Calculated properties

| Compound | Symmetry | Method | Formation enthalpy [eV/atom] | lab value |
|---|---|---|---|---|
| KCuMnS2 | P42/mmc | r2SCAN meta-GGA | -1.04 | - |
| ScMoB4 | P6/mmm, No. 191 | r2SCAN meta-GGA | -0.70 | - |
| BiCdO2I | P4mm, No. 99 | r²SCAN+rVV10 | -1.17 | - |
| KHg2 | Imma, No. 74 | r2SCAN meta-GGA | -0.30 | formation enthalpy = -18.5 kcal/mol (orthorhombic, 298 K) |
| AgSrF4 | I4/mcm, No. 140 | r2SCAN meta-GGA | -2.80 | - |
| ZrNb3 | P4/mmm | r2SCAN meta-GGA | 0.04 | - |
| CdI2-type zirconium(IV) telluride | - | r²SCAN+D4 | -1.06 | formation enthalpy = -294.1 kJ/mol (powder, 298.15 K, fluorine combustion calorimetry) |
| BaBiF6 | C2, No. 5 | r2SCAN meta-GGA | -3.00 | - |